Calculations on a freestanding sheet of MgI2 with MS2 yield a calculated smallest direct gap of 4.665 eV.
With HSE06@PBE, we obtain for rhombohedral ordered LiCd0.5Zn0.5F3 (R3, no. 146) (+2.4% uniaxial strain along [11-20], other dimensions held) a calculated smallest direct gap of 6.223 eV.
With r2SCAN meta-GGA, we obtain for tetragonal PbSrHf2O6 (P4/mmm, no. 123) (on the lattice of BaSrHf2O6) a calculated smallest direct gap of 3.725 eV.
Measurements on Cs3Sb (alloy, Fd-3m) at ambient pressure find a band gap of 1.6 eV (300 K). With DFT (PBEsol), we obtain for cubic Cs3Sb (Fm-3m, no. 225) (at 2 GPa) a calculated smallest direct gap of 1.063 eV.
With r²SCAN+D3(BJ), we obtain for Li4AgCl5 (R-3m) a calculated smallest direct gap of 3.916 eV.
Calculations on hexagonal ordered MoS0.5Se1.5 (P-6m2, no. 187) (-1.5% biaxial strain in the (0001) plane) with PBE+D3(BJ) yield a calculated smallest direct gap of 1.098 eV.
When SiO2 (P42/mnm) is measured, the optical gap is 8.75 eV (single crystal, 290 K, optical absorption threshold). Calculations on orthorhombic tridymite (SiO2) (C2221, no. 20) with HSE06@PBE yield a calculated smallest direct gap of 7.354 eV.
With PBE0@PBE, we obtain for trigonal CdSnMoO6 (P312, no. 149) a calculated smallest direct gap of 4.584 eV.
Calculations on tetragonal NaScHf2O6 (I-42m, no. 121) (at 16 GPa) with optB86b-vdW yield a calculated smallest direct gap of 3.354 eV.
Calculations on rhombohedral ScAl5N6 (R32, no. 155) (on the lattice of GaAl5N6) with DFT-LDA yield a calculated smallest direct gap of 3.065 eV.
With HSE06@PBE, we obtain for a sheet of GaTe a calculated smallest direct gap of 2.518 eV.
Measurements on unstrained CuInSe2 (chalcopyrite, I-42d) find a band gap of 1.04 eV (single crystal, 300 K, spectroscopic ellipsometry). Calculations on chalcopyrite CuInSe2 (I-42d) (+0.75% biaxial strain in the (001) plane) with TASK yield a calculated smallest direct gap of 0.418 eV.
Calculations on monoclinic KFeTe2 (C2/c, no. 15) with mBJ yield a calculated smallest direct gap of 0.789 eV.
With DFT (PBEsol), we obtain for Pb2ZrTiO6 (Pmm2) (-3% uniaxial strain along [010]) a calculated smallest direct gap of 2.289 eV.
With DFT-LDA, we obtain for rhombohedral ordered Sc0.6Ga0.2Al0.2N (R3m, no. 160) a calculated smallest direct gap of 1.438 eV.
Calculations on hexagonal ordered In0.5Ga0.5Se (P-6m2, no. 187) (-0.8% biaxial strain in the (0001) plane) with r²SCAN+D3(BJ) yield a calculated smallest direct gap of 1.172 eV.
With PBE0@PBE, we obtain for tetragonal Ca6N2PSb (P4/mmm, no. 123) (on the lattice of Ca6N2PAs) a calculated smallest direct gap of 2.140 eV.
In experiments on ZnS (P63mc), the band gap is 3.85 eV (4H). With HSE06 hybrid DFT, we obtain for 4H-ZnS a calculated smallest direct gap of 3.417 eV.
Calculations on In2GaYN4 (Pm) (+2% uniaxial strain along [001]) with GW (G0W0@PBE) yield a calculated smallest direct gap of 1.147 eV.
Measurements on Mg0.25Zn0.75S (alloy, P63mc) find a band gap of 3.95 eV (film, 300 K, optical transmission). Calculations on trigonal ordered Mg0.25Zn0.75S (P3m1, no. 156) (-1.5% biaxial strain in the (0001) plane) with HSE06 hybrid DFT yield a calculated smallest direct gap of 3.610 eV.
When RuGe (P213) is measured, the band gap is 0.15 eV (B20 cubic, ceramic, electrical resistivity). Calculations on B20 RuGe (P213, no. 198) with r2SCAN meta-GGA yield a calculated smallest direct gap of 0.296 eV.
Experiment gives unstrained PbI2 (P-3m1) a band gap of 2.5 eV (earlier measurements by other methods). Calculations on 2H-PbI2 (-1.2% biaxial strain in the (0001) plane) with GW (G0W0@PBE) yield a calculated smallest direct gap of 3.034 eV.
Calculations on hexagonal MoSeS (P-6m2, no. 187) with r2SCAN meta-GGA yield a calculated smallest direct gap of 1.534 eV.
With AM05, we obtain for a freestanding sheet of MoSTe a calculated smallest direct gap of 1.506 eV.
With optB88-vdW, we obtain for monoclinic ZrSiN2O (Cc, no. 9) (on the lattice of TiSiN2O) a calculated smallest direct gap of 3.448 eV.
With r2SCAN meta-GGA, we obtain for monoclinic SnGe2Se3 (Cm, no. 8) a calculated smallest direct gap of 0.246 eV.
In the lab, ZrO2 (monoclinic, P21/c) shows a smallest direct gap of 5.3 eV (electron energy loss spectroscopy). Calculations on anatase-type ZrO2 with HSE06 hybrid DFT yield a calculated smallest direct gap of 5.836 eV.
With DFT (PBE), we obtain for monoclinic LaAgSeTe (P21/c, no. 14) a calculated smallest direct gap of 0.665 eV.
As measured, ZnSe0.5Te0.5 (alloy, F-43m) has a band gap of 2.3 eV. With optB88-vdW, we obtain for rhombohedral ordered ZnSe0.5Te0.5 (R3m, no. 160) a calculated smallest direct gap of 0.418 eV.
Calculations on rhombohedral ordered Cs0.5K0.5Cl (R-3m, no. 166) (at 4 GPa) with DFT (PBEsol) yield a calculated smallest direct gap of 5.332 eV.
Calculations on a freestanding sheet of MoTe2 with LDA (VWN) yield a calculated smallest direct gap of 1.214 eV.
With SCAN, we obtain for rhombohedral ordered Sn0.5Ge0.5Te (R3m, no. 160) (+2% biaxial strain in the (0001) plane) a calculated smallest direct gap of 0.264 eV.